Calculated properties

## Mn [#213]
DFT-LDA results
volume: 10.2 Å³ per atom
experiment: Mn (I-43m): volume 12.20 Å³/atom (diffraction)

## TaNbN2 [Pmm2]
PET-OMat-S (machine-learned potential) results
volume: 11.0 Å³ per atom

## Bi$_{2}$As$_{2}$Se$_{3}$Te$_{3}$ [#6]
PET-OMAD-S+D3(BJ) (machine-learned potential) results
volume: 26.1 Å³ per atom

## half-Heusler PtMnSb
PET-OMat-S (machine-learned potential) results
volume: 20.1 Å³ per atom
experiment: volume 19.81 Å³/atom (diffraction)

## Cu [Fm-3m]
DFT (PBEsol) results
volume: 11.3 Å³ per atom
experiment: volume 11.79 Å³/atom (293 K, diffraction)

## zinc-blende SiGe [#216]
PET-OMat-S (machine-learned potential) results
volume: 22.0 Å³ per atom

## Ni2CuAl3 [Cmmm]
DFT (PBE) results
volume: 12.5 Å³ per atom

## As$_{3}$P [#166]
rev-vdW-DF2 results
volume: 20.9 Å³ per atom

## ZnCdTe$_{2}$ [#156]
PET-MAD-S 1.6 (machine-learned potential) results
volume: 31.8 Å³ per atom

## SiO$_{2}$ [#33]
non-SCC DFTB (tight binding) results
volume: 13.9 Å³ per atom
experiment: SiO2 (P3221): volume 12.56 Å³/atom (diffraction)

## Ca3MgSe4 [Pm-3m]
DFT-LDA results
volume: 23.4 Å³ per atom

## tetragonal SrHfO3 [I4/mcm]
DFT (PBEsol) results
volume: 13.5 Å³ per atom

## VCo2NiSi2 [P21/m]
DFT (PBEsol) results
volume: 11.2 Å³ per atom

## SnPbSeTe [#160]
DFT (PBE) results
volume: 31.6 Å³ per atom

## InAgTe2 [P-421m]
DFT (PBE) results
volume: 29.9 Å³ per atom
experiment: InAgTe2 (I-42d): volume 33.02 Å³/atom (diffraction)

## Ti4CN [Cmmm]
PET-MAD-S 1.6 (machine-learned potential) results
volume: 12.7 Å³ per atom

## Zn$_{2}$Ca$_{2}$S$_{3}$Se [#156]
DFT (PBE) results
volume: 26.3 Å³ per atom

## Cd$_{8}$TeS$_{3}$Se$_{4}$ [#160]
PET-OMat-S (machine-learned potential) results
volume: 29.2 Å³ per atom

## GaInAs$_{2}$ [#156]
DFT (PBEsol) results
volume: 25.4 Å³ per atom

## ZnHg$_{2}$Te$_{3}$ [#44]
r2SCAN meta-GGA results
volume: 33.0 Å³ per atom

## Si3Ge [P-4m2]
DFT-LDA results
volume: 20.3 Å³ per atom

## Y6TaNbO14 [C2/m]
MACE-MPA-0+D3(BJ) (machine-learned potential) results
volume: 13.3 Å³ per atom

## IrRh5 [C2/m]
MACE-MPA-0 (machine-learned potential) results
volume: 14.2 Å³ per atom

## InAg$_{2}$ [#160]
MACE-MPA-0 (machine-learned potential) results
volume: 20.2 Å³ per atom

## NiRu [#166]
SevenNet-l3i5 (machine-learned potential) results
volume: 12.7 Å³ per atom

## Mn2SeSO8 [Amm2, orthorhombic]
CHGNet 0.3.0 (machine-learned potential) results
volume: 13.3 Å³ per atom

## Zr$_{3}$GeO$_{8}$ [#121]
DFT (PBE) results
volume: 11.2 Å³ per atom
experiment: volume 10.91 Å³/atom (diffraction)

## Zn2GaAl2InO8 [C2/m]
DFT (PBE) results
volume: 10.9 Å³ per atom

## Ga$_{3}$P$_{2}$N [#9]
DFT (PBE) results
volume: 17.3 Å³ per atom

## pyrochlore Zr$_{2}$Lu$_{2}$O$_{7}$ [#227]
r²SCAN+rVV10 results
volume: 12.7 Å³ per atom

## MnSSe [#10]
rev-vdW-DF2 results
volume: 18.5 Å³ per atom

## RuOs$_{3}$GeSn$_{3}$ [#1]
DFT (PBE) results
volume: 17.4 Å³ per atom